Calculations on the palladium silver copper antimonide PdAgCuSb (P3m1) with PET-OMAD-S (machine-learned potential) yield a B0 of 98 GPa.

Calculations on Sn2GeSeTe2 (P3m1) with GGA-PBEsol yield a B0 of 44 GPa.

Calculations on AlZr6SiC4 (P-6m2) with MACE-MPA-0 (machine-learned potential) yield a B0 of 174 GPa.

With MACE-MPA-0 (machine-learned potential), we obtain for HfLi5NAs2 (P4/mmm) a B0 of 74 GPa.

With PET-MAD-S 1.6+D3(BJ) (machine-learned potential), we obtain for Cd2SeTe (P-4m2) a B0 of 44 GPa.

Calculations on SnGeSi2O8 (Pmmm) with MACE-MPA-0+D3(BJ) (machine-learned potential) yield a B0 of 235 GPa.

With GGA-PBEsol, we obtain for BAs (Fm-3m) a B0 of 145 GPa. In the lab, BAs (cubic, F-43m) shows a bulk modulus of 148 GPa.

Calculations on Ba2AlTaO6 (barium aluminum tantalate) (P4/mmm) with GGA-PBEsol yield a B0 of 173 GPa.

With MACE-MPA-0 (machine-learned potential), we obtain for WTa (Cmmm) a B0 of 297 GPa.

Calculations on antiperovskite Ca3NBi (Pm-3m) with MACE-MPA-0 (machine-learned potential) yield a B0 of 51 GPa.

With GGA-PBEsol, we obtain for B2 AlRu (Pm-3m) a B0 of 219 GPa. When it is measured, the bulk modulus is 208 GPa (polycrystal, experimental column of Table 8).

With PET-MAD-S 1.6 (machine-learned potential), we obtain for the silver bismuth scandium selenide Ag3Bi2ScSe6 (P-3m1) a B0 of 61 GPa.

Calculations on intermetallic FeRhAl2 (Fm-3m) (in the LiRhAl2 lattice) with GGA-PBE yield a B0 of 120 GPa.

Calculations on BaSrTi2O6 (Amm2) with rigid-ion Morse (force field) (remark: doubtful) yield a B0 of 165 GPa.

Calculations on La3PbC (Pm-3m) with GGA-PBE yield a B0 of 60 GPa.

Calculations on SiGe (P3m1) with DFT-LDA yield a B0 of 86 GPa.